Simulation summary

## WFe14Al (space group P4/mmm)
r²SCAN results
V/N: 12.0 Å^3/atom

## HfMoN₂ (space group P6₃/mmc)
HSE06 results
formation enthalpy: -0.72 eV per atom

## Ni₂RhP (space group Cmcm), (113) surface plane, spin polarization neglected
r²SCAN results
E_vac − E_F: 4.90 eV

## Ni₃Cu (space group I4/mmm)
r²SCAN results
V/N: 10.7 Å^3/atom

## Ag₂CuAsSe₄ (space group I4̄)
r²SCAN results
net magnetization: 0.00 Bohr magnetons per atom

## Rb₃ZnH₅ (space group I4/mcm)
r²SCAN results
mean reaction energy for full H₂ release: 1.08 eV per molecule
relative mass loss Δm/m_0 on full H₂ removal: 1.54 %

## TiRe3 (space group P63/mmc)
r²SCAN results
D_calc: 16.74 g cm⁻³
energy above the lowest-energy combination of other phases: 380 meV atom⁻¹
atomization energy per atom: 6.78 eV per atom
density of states at the Fermi level: 0.90 per eV per atom

## zincblende MgTe
G0W0 with spin-orbit coupling results
calculated VBM–CBM gap: 3.93 eV
expt.: band gap 3.6 eV

## Cs₂KMg₂F₇ (space group I4/mmm)
HSE06 results
calculated VBM–CBM gap: 8.63 eV

## Y2AuSn (space group Amm2)
r²SCAN results
D_calc: 7.86 g cm⁻³
energy above the lowest-energy combination of other phases: 16 meV atom⁻¹
atomization energy per atom: 4.63 eV per atom
density of states at the Fermi level: 0.35 per eV per atom

## Ti3B3N (space group Cmcm)
HSE06 results
D_calc: 4.86 g cm⁻³
energy above the lowest-energy combination of other phases: 19 meV atom⁻¹

## Ba₂AgO₃ (space group Immm)
r²SCAN results
D_calc: 6.56 g cm⁻³
energy above the lowest-energy combination of other phases: -46 meV atom⁻¹
density of states at the Fermi level: 0.10 per eV per atom

## Sc₂Fe₃Al (space group P6₃/mmc), (112̄2) surface plane
r²SCAN results
γ_surf: 1.86 J m-2

## Pb₂TeS (space group R3̄m)
HSE06 results
calculated VBM–CBM gap: 1.01 eV

## LiYO₂ (space group P4/nmm)
r²SCAN results
compression modulus: 122 GPa

## stannite Cu2ZnGeSe4 (space group I-42m)
r²SCAN results
net magnetization: 0.00 Bohr magnetons per atom